| formula | space group | case | method | remark | result | expt. |
|---|---|---|---|---|---|---|
| rutile-type silicon dioxide | - | - | RPBE | - | theoretical VBM–CBM gap 5.30 eV | optical gap = 8.75 eV (single crystal, 290 K, optical absorption threshold) |
| trigonal mercury oxide | P3$_{2}$21, #154 | +1.5% uniaxial deformation along [1$\bar{1}$00] | PBE+D3(BJ) | - | lowest ω$_{opt}$(Γ) (< 0 if imaginary) 36.33 cm-1; orientationally averaged electronic relative permittivity ε$_{r}$,∞ 6.104; long-wavelength index of refraction (isotropic average) 2.471 | unstrained HgO (montroydite, orthorhombic, Pnma): refractive index = 2.5 (at 589 nm, single value) |
| tetragonal lead zirconate titanate 50/50 | P4mm, #99 | -3.6% biaxial strain parallel to (100) | DFT-PBEsol | doubtful | conduction-band effective mass 0.85 m0 | - |
| PbSnCl4 | P4/nmm | - | r2SCAN+rVV10 | - | formation energy from the elements -1.23 eV atom⁻¹ | - |
| rock-salt silver(I) bromide | Fm$\bar{3}$m, #225 | NaCl-type starting structure | DFT-PBEsol | - | bulk modulus 52 GPa | bulk modulus = 40.5 GPa |
| high-temperature Ru$_{2}$Ge$_{3}$ | - | +1.5% biaxial strain parallel to (001) | PW91 | - | theoretical VBM–CBM gap 0.23 eV | unstrained Ru2Ge3 (tetragonal high-temperature phase, P-4c2): band gap = 0.34 eV (high-temperature phase, gap derived from resistivity, resistivity vs temperature) |
| brucite-type H$_{2}$CoO$_{2}$ | - | -0.8% biaxial strain parallel to (0001) | r2SCAN+rVV10 | - | spin polarisation in the vicinity of the Fermi level -100 %; maximum atom-resolved spin moment 2.704 Bohr magnetons; ΔE vs. the undeformed cell 0.420 meV atom⁻¹; mean in-plane stress σ$_{∥}$ (positive = tensile) -1.413 GPa | - |
| orthorhombic MnNaAsO$_{4}$ | Pnma, #62 | strained +1.2% in shear between [010] and [100] | DFT-PBE | not the ground state | maximum atom-resolved spin moment 4.101 Bohr magnetons; ΔE vs. the undeformed cell 0.159 meV atom⁻¹; shear stress σ$_{s}$ 0.343 GPa | - |